DFT-r2SCAN run on CsCl3 (P4/mmm) finished: calculated band gap Eg = 2.30 eV
DFT-HSE06 run on Ca2AlAsS2 (R3m) finished: calculated band gap Eg = 2.05 eV
DFT-r2SCAN run on Cs2ThI3Cl3 (P1) finished: calculated band gap Eg = 3.76 eV
r2SCAN0 run on TlTaF6 (Fm-3m) finished: calculated band gap Eg = 7.56 eV
DFT-HSE06 run on Cs2PtAs2 (Cmme) finished: calculated band gap Eg = 1.71 eV
DFT-r2SCAN run on Sc3As2 (R-3) finished: calculated band gap Eg = 0.00 eV
r2SCAN+rVV10 run on CsSiBr3 (Pmn21) finished: calculated band gap Eg = 3.42 eV
DFT-r2SCAN run on CsNaBe2F6 (I4/mmm) finished: calculated band gap Eg = 7.36 eV
DFT-r2SCAN run on Ba2ZrSnO6 (P4/mmm) finished: calculated band gap Eg = 3.01 eV [expt.: BaZr0.5Sn0.5O3 (alloy, Pm-3m): band gap = 4.2 eV (UV-vis diffuse reflectance at room temperature)]
GW (G₀W₀@r2SCAN) run on CsP3O8 (P1), start: r²SCAN finished: calculated band gap Eg = 8.96 eV
DFT-r2SCAN run on CrNiB (Cmcm), without spin polarization finished: calculated band gap Eg = 0.00 eV
DFT-PBE run on BeCr2O4 (beryllium chromite) (Fd-3m) finished: calculated band gap Eg = 1.43 eV
DD-r2SCANH with spin-orbit coupling run on monoclinic double perovskite Sr2CaMoO6 finished: calculated band gap Eg = 4.64 eV [expt.: optical gap = 2.7 eV (at room temperature, from the onset of optical absorption)]
HSE06 with spin-orbit coupling run on CsZn4As3 (P4/mmm) finished: calculated band gap Eg = 0.44 eV
DFT-HSE06 run on pyrite-type titanium dioxide (Pa-3) finished: calculated band gap Eg = 2.90 eV [expt.: TiO2 (tetragonal): band gap = 3.05 eV]
DFT-HSE06 run on RbSnAs (P63mc) finished: calculated band gap Eg = 0.69 eV